TeSbBr [No. 187] | rev-vdW-DF2 | density 6.275 g/cm3 | mean nearest-neighbor separation 3.141 angstrom | lattice constant a 3.728 angstrom | unit-cell edge length c 14.48 angstrom | average distance from the Te site to its 6 nearest neighbors 3.338 angstrom
ordered Hf0.25Ti0.75Si [No. 6], under biaxial strain of -1% in the (001) plane | GGA-PBEsol | average DOS within approximately ±0.2 eV of the Fermi level 0.293 states/eV per atom | energy relative to the unstrained structure 2.966 meV per atom | mean in-plane normal stress in the tension-positive convention -2.977 GPa
Pb2SnTiO6 [No. 107] | MACE-MPA-0 (machine-learned potential) | heat of formation -1.99 eV/atom
InS [No. 186] | MACE-MPA-0 (machine-learned potential) | volume per atom 28.0 Å3/atom [experiment: InS (Pnnm): volume 23.29 Å³/atom (diffraction)]
Co3TlN [No. 221], spin-polarized, FM | r²SCAN | volume per atom 11.6 Å3/atom
inverse spinel Mg2SnO4 [No. 74], [010], [001] shear strain component = +1.5% | GGA-PBE | theoretical smallest valence-to-conduction band gap at the same k-point 2.546 eV
MgCdSn2O6 [No. 146] | HSE06@PBE | theoretical E_gap 3.33 eV
simple cubic Sn | PET-OMat-S (machine-learned potential) | bulk modulus B 47 GPa [experiment: Sn (I41/amd): bulk modulus 54.2 GPa (isothermal)]
PbCaNb2O6 [No. 123] | GGA-PBE | average DOS within approximately ±0.2 eV of the Fermi level 0.298 states/eV per atom
perovskite KMgF3 [No. 221] | PET-OMat-S (machine-learned potential) | volume per atom 13.3 Å3/atom [experiment: volume 12.70 Å³/atom (diffraction)]
Ca3AsCl3 [Pm-3m] | LDA (remark: doubtful: it includes the strain energy of another functional's geometry) | heat of formation -2.19 eV/atom
ordered CdS0.5Se0.5 [No. 166] | GGA-PBEsol | volume per atom 21.1 Å3/atom
InSc3Al2N6 [No. 156] | SevenNet-0 (machine-learned potential) | bulk modulus B 150 GPa
ordered In0.25Ga0.75Sb [No. 38] | GGA-PBEsol | min. optical phonon freq. at Γ (imag. as negative) 30.33 1/cm
Pb3ZrRu2O9 [Cmmm] | GGA-PBEsol | average DOS within approximately ±0.4 eV of the Fermi level 0.389 states/eV per atom | spin polarisation of the electronic states near the Fermi level -23.51 % | maximum local spin moment 1.210 μ_B
MgZn2Te3 [No. 115], [100], [001] shear strain component = +2.25% | GGA-PBEsol | mean nearest-neighbor separation 2.666 angstrom | minimum first-shell distance around Mg 2.756 angstrom | longest Mg–neighbour distance in the first coordination sphere 2.776 angstrom
ordered Sc0.5In0.5N [No. 164] | GGA-PBEsol | hole eff. mass (directional harmonic avg.) 0.400 m0 | polycrystalline shear modulus in the Voigt-Reuss-Hill approximation 124.3 GPa | Young's modulus (Voigt–Reuss–Hill average) 307.9 GPa | highest Γ-point phonon frequency of the simulation cell 621.9 1/cm | total energy with respect to the P3m1-ordered phase -9.391 meV per atom
ordered Hf0.5Zr0.5C [No. 166], under biaxial strain of +1% in the (0001) plane | GGA-PBE | average DOS within approximately ±0.2 eV of the Fermi level 0.145 states/eV per atom | energy relative to the unstrained structure 3.959 meV per atom | mean in-plane normal stress in the tension-positive convention 4.840 GPa
In2Ga2SSe3 [No. 156], under biaxial strain of -1% in the (0001) plane | PBE+D3(BJ) | lattice constant a 3.812 angstrom | unit-cell edge length c 16.28 angstrom | density 5.170 g/cm3 | mean nearest-neighbor separation 2.532 angstrom | minimum first-shell distance around Se 2.490 angstrom | longest Se–neighbour distance in the first coordination sphere 2.613 angstrom
Ba3TaSn2O9 [P4/mmm], on the lattice of Ba3TaTi2O9 | LAK (remark: doubtful) | average DOS within approximately ±0.4 eV of the Fermi level 0.117 states/eV per atom
zinc-blende SnC, -1.6% uniaxial strain parallel to [110] | GGA-PBEsol | volume per atom 15.8 Å3/atom
AlWMo [No. 44], under 8 GPa | GGA-PBE | lattice constant a 2.671 angstrom | b-axis length 4.228 angstrom | unit-cell edge length c 8.074 angstrom | density 11.17 g/cm3 | mean nearest-neighbor separation 2.650 angstrom | minimum first-shell distance around Mo 2.639 angstrom
InH2F [No. 123], -1.5% uniaxial strain parallel to [001] | r²SCAN | avg. transverse strain εT 0.133 %
SnZnS2 [No. 187], under 0.5 GPa | rev-vdW-DF2 | theoretical smallest valence-to-conduction band gap at the same k-point 0.609 eV
ordered Ge0.5Si0.5O2 [No. 65], +0.8% uniaxial strain parallel to [100] | GGA-PBEsol | me* 0.34 m0
Cr2S3 [No. 148], +2.4% uniaxial strain parallel to [0001] | HSE | theoretical E_gap 1.26 eV [experiment: unstrained Cr2S3 (R-3): band gap 0.98 eV (powder, UV-Vis absorption)]
Nb2Mo4IrPt [No. 6] | r²SCAN | average DOS within approximately ±0.2 eV of the Fermi level 1.016 states/eV per atom
3C-SiC, under biaxial strain of +2% in the (001) plane | B3LYP | theoretical E_gap 2.73 eV [experiment: unstrained SiC (cubic, F-43m): band gap 2.39 eV (300 K)]
TiW3 [No. 40] | EAM (force field) | volume per atom 17.1 Å3/atom
TiSeTe, ultrathin sheet, using the MoSeTe cell parameters | GGA-PBEsol (remark: doubtful) | work function φ 5.10 eV
InBPSb [No. 160] | GGA-PBE | polycrystalline shear wave velocity 2.927 km/s | Debye temperature from elastic constants 342.9 K
CoNiSi4 [C2/m], -2.4% biaxial strain in the (001) plane, other dimensions held | LDA | average DOS within approximately ±0.4 eV of the Fermi level 0.169 states/eV per atom